DFT-PBEsol gives SrRu2GeAs in I4mm (remark: doubtful: it relaxed to a cell whose proportions differ from the given one's by over 8%) a volume of 18.6 Å³/atom.
DFT-r2SCAN gives LuZr4 in I4/m a density of 7.420 g/cm³, a mean distance to the nearest neighbour of 3.201 Å, a lattice constant a of 7.283 Å, a lattice constant c of 4.555 Å and a mean distance from the Lu site to its 12 nearest neighbours of 3.257 Å.
DFT-HSE06 gives lithium platinate (Li2PtO3) in C2/m a calculated band gap of 3.77 eV. Measurements on it find a band gap of 2.3 eV (UV-visible reflectance).
DFT-HSE06 gives BaAuIn in P-6m2 a lowest optical phonon at the zone centre (negative if imaginary) of 67.27 cm⁻¹.
r2SCAN+rVV10 gives TiPt2SSe5 in P3m1 a density of states within about 0.2 eV of the Fermi level of 0.131 states/eV per atom.
DFT-HSE06 gives Si6GeC5 in P31m (shear strain of +4.5% between the [1-100] and [0001] directions) a mean distance to the nearest neighbour of 1.926 Å, a shortest distance from Si to its first shell of neighbours of 1.861 Å and a longest distance from Si to its first shell of neighbours of 1.974 Å.
r2SCAN0 gives magnesium hexafluorozirconate (MgZrF6) in Fm-3m a calculated smallest direct gap of 10.46 eV.
DFT-PBEsol gives ordered In0.2Al0.8Sb in R3m an elastic constant C13 of 28.14 GPa, an elastic constant C33 of 98.32 GPa, an elastic constant C44 of 23.89 GPa, a Poisson's ratio (Hill average) of 0.276, a Vickers hardness (empirical estimate) of 4.090 GPa and a longitudinal speed of sound in a polycrystal of 4.373 km/s.